Computed values

AM05 predicts that Ga3Cu2 [P-3m1] (+1.5% uniaxial strain along [0001]) has a mean atomic volume of 14.9 Å3/atom. r2SCAN+rVV10 gives CoIrTiGe [I-4m2] (+1% uniaxial strain along [001]) an E_strain of 1.057 meV/atom and a uniaxial stress (+ tensile, − compressive) of 2.546 GPa. PET-OMat-S (machine-learned potential) gives Zn2Cd3MgSe6 [P3m1] (+2.4% biaxial strain in the (11-20) plane) (remark: without LO-TO splitting) a highest-frequency Γ mode without LO–TO splitting of 282 1/cm. DFT-HSE06 predicts that aluminum nitride [P42/mnm] has a calculated E_gap of 5.22 eV. Experiment gives AlN (wurtzite, P63mc) a band gap of 6.23 eV (direct). MS2 predicts that WNi3 [P63/mmc] has an electronic density of states near the Fermi level (within about 0.2 eV) of 0.961 states/eV per atom. DFT (LDA) gives RhGeO4 [Cmmm] (+2% uniaxial strain along [010], other dimensions held) (remark: without LO-TO splitting) a highest-frequency Γ mode without LO–TO splitting of 775 1/cm. DFT-HSE06 gives GaAl2B2Sb5 [R3m] a calculated direct band gap of 0.175 eV. DFT-r2SCAN gives perovskite strontium ferrate(IV) (remark: doubtful) a spin polarisation in the vicinity of the Fermi level of 13.05 %. DFT (LDA) gives Fe4Y2Si3Ge [Amm2] (+2.4% biaxial strain in the (001) plane, other dimensions held) an electronic density of states near the Fermi level (within about 0.2 eV) of 0.789 states/eV per atom. PET-MAD-S 1.6+D3(BJ) (machine-learned potential) gives AuBa2P [R-3m] a lowest zone-centre optic mode frequency (negative when imaginary) of 57.82 1/cm. GFN1-xTB (tight binding) gives ordered Ge0.125Si0.875 [Cm] (-2.4% biaxial strain in the (001) plane, other dimensions held) an E_strain of 16.99 meV/atom and a direction-averaged in-plane stress σip (positive for tension) of -5.410 GPa. Stillinger-Weber (force field) predicts that ordered HgTe0.5Se0.5 [P-4m2] has an energy of mixing ΔE_mix (reference states: HgTe and HgSe, both in space group F-43m) of 8.210 meV/atom. DFT-r2SCAN gives Be3HgS3Se [R3m] a lowest zone-centre optic mode frequency (negative when imaginary) of 35.78 1/cm. DFT-r2SCAN predicts that Cd3Mg2S4Se [Imm2] (on the lattice of Mg2Zn3S4Se) (remark: without LO-TO splitting) has a highest-frequency Γ mode without LO–TO splitting of 446 1/cm. PBEsol+SOC predicts that strontium monosilicide [Pnma] has an electronic density of states near the Fermi level (within about 0.2 eV) of 0.328 states/eV per atom. optB86b-vdW gives Co3Mn [R-3m] an electronic density of states near the Fermi level (within about 0.2 eV) of 1.723 states/eV per atom, a mean carrier speed at the Fermi energy of 2.083 10⁵ m/s, a spin polarisation in the vicinity of the Fermi level of -17.56 % and a maximum spin magnetic moment on a single atom of 1.801 μB. When Co0.75Mn0.25 (alloy, Fm-3m) is measured, the ordered moment is 0.6 μB (for Co, average moment). DFT-PBEsol predicts that vanadium digermanide [I4/mmm] (+3.6% shear strain between [001] and [110]) (remark: without LO-TO splitting) has a highest-frequency Γ mode without LO–TO splitting of 254 1/cm. PET-OMat-S (machine-learned potential) predicts that YZrGe [P4/nmm] has a heat of formation of -0.73 eV atom⁻¹. DFT-r2SCAN predicts that IrCdRbBr4Cl2 [C2] (+1.2% biaxial strain in the (100) plane) has a static relative permittivity of 5.9. DD-r2SCANH predicts that scheelite-type calcium molybdate (-1% uniaxial strain along [001]) has a calculated direct band gap of 6.074 eV. As measured, unstrained CaMoO4 (I41/a) has a band gap of 4.76 eV (single crystal, optical absorption edge). PBEsol+DMFT gives AlFe2B2 [Cmmm] a maximum long-time d-shell magnetic moment in the paramagnetic phase of 0.727 μB, a maximum short-time (τ = 0) d-shell moment of 1.795 μB and a ratio of the quasiparticle effective mass to the band mass of 2.224. DFT-HSE06 gives BiTaLi2O6 [R3] (+1.5% biaxial strain in the (0001) plane) a calculated direct band gap of 3.183 eV. SevenNet-l3i5 (machine-learned potential) gives AgNa2RbO2 [Pnnm] a heat of formation of -1.01 eV atom⁻¹. DFT-r2SCAN gives Ga5N2P2As [Imm2] a mean atomic volume of 16.6 Å3/atom. vdW-DF3-opt2 gives Ba3SrMg4 [Im-3m] an electronic density of states near the Fermi level (within about 0.4 eV) of 0.957 states/eV per atom and an energy of mixing ΔE_mix (reference states: BaMg and SrMg, both in space group Pmma) of 3.629 meV/atom. MACE-MPA-0 (machine-learned potential) gives Zr4Pt3HfN2 [Fmmm] (remark: doubtful: it relaxed to a cell whose proportions differ from the given one's by over 8%; without LO-TO splitting) a highest-frequency Γ mode without LO–TO splitting of 539 1/cm. AM05 gives TeSe3O [P1] a directional harmonic mean hole mass ⟨1/mh*⟩⁻¹ of 1.246 m0. HISS gives Bi2SmO4Br [P4/mmm] a net magnetization of 0.62 μB per atom. B1WC predicts that α-quartz germanium oxide has a calculated direct band gap of 5.340 eV. In experiments on GeO2 (P3121), the band gap is 6.6 eV (hexagonal, quartz type). rVV10 gives KVOBr3Cl [P1] a mean atomic volume of 25.2 Å3/atom. DFT-r2SCAN predicts that TlLaS2 [R-3m] (remark: doubtful: two programs disagree under PBEsol) has an effective mass of electrons of 1.05 m0. SevenNet-0 (machine-learned potential) predicts that Cu5Sc [F-43m] has a longitudinal sound speed in the polycrystalline material of 4.574 km/s, a transverse wave speed cT in a polycrystalline solid of 2.071 km/s and an elastic Debye temperature θD of 291.6 K.